Computed values

DFT-r2SCAN gives monoclinic Cu$_{2}$CdGeTeS$_{3}$(111) surface (space group Cm) a surface energy of 0.4 J/m².
r²SCAN+U predicts that trigonal Ni$_{23}$RuO$_{24}$ (space group P$\bar{3}$m1) has a shear modulus of 103 GPa and a Young's modulus of 267 GPa.
DFT-r2SCAN predicts that M-dysprosium tantalate has a bulk modulus of 169 GPa.
DFT-r2SCAN gives the (111) surface of Pt3Al (space group Pm-3m) an adsorption energy of whole H2O in r2SCAN of -0.58 eV.
DFT-r2SCAN gives triclinic Na$_{2}$Sr$_{3}$(O$_{2}$)$_{4}$ (space group P$\bar{1}$) a depth of the self-trapped hole's level of 2.84 eV and a hole self-trapping energy of 1.30 eV.
DFT-HSE06 predicts that rhombohedral CoBO$_{3}$ (space group R$\bar{3}$c) has a calculated band gap of 3.3 eV.
r²SCAN+rVV10 predicts that orthorhombic indium monosulfide (space group Pnnm) has a calculated least direct gap of 2.01 eV. Experimentally, it has a smallest direct gap of 2.58 eV (orthorhombic, single crystal, 10 K, optical absorption).
DFT-r2SCAN gives rhombohedral PaCo$_{4}$Sn (space group R3m) an energy of formation of -0.1 eV per atom.
DFT-r2SCAN predicts that rhombohedral Lu$_{2}$Y$_{2}$ScGe$_{3}$ (space group R$\bar{3}$m) has an energy of formation of -0.9 eV per atom.
DFT-r2SCAN gives rhombohedral NaAgF$_{2}$ (space group R$\bar{3}$m) a volume of 13 Å³ per atom.
r²SCAN+rVV10 gives rhombohedral tin sesquisulfide (space group R$\bar{3}$m) a net moment of 0.0 μB per atom.
DFT-r2SCAN predicts that interstitial H in CrB4 (space group Pnnm) has a binding energy of one added H atom of -1.73 eV, a volume that one added H atom takes up of 2.5 Å³ and a change of the cell's net moment with one H atom added of 0.00 μB.
r²SCAN+rVV10 gives wurtzite indium arsenide(11$\bar{2}$0) surface (space group P6$_{3}$mc) a surface energy of 0.6 J/m². Experiment gives InAs (F-43m) a surface energy of 0.43 J/m² (single crystal, (110) face, indentation).
DFT-r2SCAN gives cubic LiCu$_{3}$N (space group Pm$\bar{3}$m) a net moment of 0.0 μB per atom.
DFT-r2SCAN gives orthorhombic PrScS$_{3}$(001) surface (space group Pnma) a surface energy of 0.8 J/m².
DFT-r2SCAN predicts that monoclinic Cs$_{2}$GeTe$_{2}$S (space group C2/m) has a net moment of 0.0 μB per atom.
r²SCAN+U predicts that triclinic ScTi$_{3}$O$_{8}$ (space group P$\bar{1}$) (remark: the magnetic order is undecided) has a net moment of 0.1 μB per atom.
DFT-PBEsol gives orthorhombic Ta$_{3}$W$_{8}$N$_{18}$(311) surface (space group Amm2) a surface energy of 2.4 J/m².
r²SCAN+rVV10 gives orthorhombic GaCl$_{2}$F (space group Immm) a density of 3.50 g/cm³, an energy above competing phases of 19 meV/atom and a cohesive energy of 3.51 eV/atom.
DFT-r2SCAN gives orthorhombic Ti$_{3}$BO (space group Pnma) a shear modulus of 149 GPa and a Young's modulus of 358 GPa.
r²SCAN+rVV10 predicts that the (100) surface of RhHg4 (space group Im-3m) has a work function of 3.9 eV.
r²SCAN+U ΔSCF, scaled to measurement predicts that hexagonal Rb$_{3}$GdSc$_{2}$O$_{6}$ (space group P6$_{3}$/mcm) has an estimated energy of Ce³⁺'s lowest 4f-5d absorption of 2.00 eV.
r²SCAN+rVV10 gives orthorhombic HgGa$_{2}$S$_{3}$Cl$_{2}$ (space group Amm2) a net moment of 0.0 μB per atom.
DFT-r2SCAN gives the (100) surface of MnFe6Co4Al (space group P4/nmm) a work function of 4.8 eV.